| compound | space group | case | functional | remark | result | measured |
|---|---|---|---|---|---|---|
| monoclinic Pb2SnTiS6 | Pm | - | PET-MAD-S 1.6 (machine-learned potential) | doubtful: it includes the strain energy of another functional's geometry | energy relative to the Pmm2 structure -7.42 meV/atom | - |
| hexagonal Zn2InAlO5 | P6_3/mmc | +1% biaxial strain in the (0001) plane | WC | - | calculated band gap 1.63 eV | - |
| PbSiN2 | P3m1 | -0.5% biaxial strain in the (0001) plane | DFT (LDA) | doubtful | electron effective mass 0.58 m_e | - |
| rhombohedral Li2Co3SbO8 | R-3m | - | DFT-PBE | - | formation energy -1.45 eV/atom | - |
| Cs2IBr | Fm-3m | - | DFT-r2SCAN | - | lowest optical phonon at the zone centre (negative if imaginary) 52.69 cm⁻¹ | - |
| SnGeSi2O8 | P1 | -0.5% biaxial strain in the (001) plane | DFT-PBE | - | volume 16.3 Å³/atom | - |
| La2TiO5 | Pnma | -2% biaxial strain in the (010) plane | DFT-r2SCAN | - | lattice constant a 10.81 Å; lattice constant b 3.994 Å; lattice constant c 11.21 Å; density 5.569 g/cm³; mean distance to the nearest neighbour 2.056 Å; shortest distance from Ti to its first shell of neighbours 1.778 Å | La2TiO5 (Pnma): a = 11.009, b = 3.943, c = 11.406 Å (diffraction, on the paper's own axes); unstrained La2TiO5 (Pnma): density = 5500 kg/m³, or 5.5 g/cm³ |
| PrRhCoTl4 | Pnma | - | DFT-PBE | - | formation energy 0.00 eV/atom | - |